First-principles data

RhTa7Nb7TcO40 in Cm / r2SCANh / theoretical band gap 2.1 eV
La3Ni in Pnma / r2SCAN, harmonic / lowest optical phonon at Γ (negative if imaginary) by r2SCAN 31 cm⁻¹ / highest phonon at Γ without the LO shift by r2SCAN 134 cm⁻¹ / lowest phonon among the waves that double the cell (negative if imaginary) by r2SCAN 20 cm⁻¹ / most imaginary phonon (negative, or 0 if there is none) by r2SCAN 0 cm⁻¹ / top of the phonon spectrum by r2SCAN 134 cm⁻¹ / mean phonon frequency by r2SCAN 74 cm⁻¹
Nb3W2Si3C in P6_3/mcm / r2SCAN / theoretical band gap 0.0 eV
Ca2Sb2O7 in Imma / HSE06 / volume 13 Å³/atom [experiment: Ca2Sb2O7 (Fd-3m): volume = 12.27 Å³/atom (diffraction)]
hafnium(IV) oxide in Pbca / HSE06 / theoretical band gap 5.7 eV [experiment: HfO2 (phase not stated): band gap = 5.8 eV (approximate)]
kesterite Ag2ZnSiSe4, (101) slab / r2SCAN+rVV10 / surface energy 0.5 J/m2
AcInO3 in Pnma / HSE06 / theoretical least direct gap 3.92 eV
Y2Mn3Te3O18 in P321 / r2SCAN+rVV10 / formation energy -2.0 eV/atom
YB3C3 in Cmme / r2SCAN / density 3.53 g/cm³ / cohesive energy 6.82 eV/atom / states at Fermi level 0.016 per eV per atom
Sr6Bi2Te3 in C2/m, (10-1) slab / r2SCAN+rVV10 / ionization potential 3.8 eV
NaSr2Ni2Zn in P-3m1, (0001) slab, spin-unpolarized / r2SCAN+rVV10 / surface energy 0.3 J/m2
Sr4Zn4Ge19 in I-43m, (100) slab / r2SCAN (remark: may be polar) / surface energy 0.8 J/m2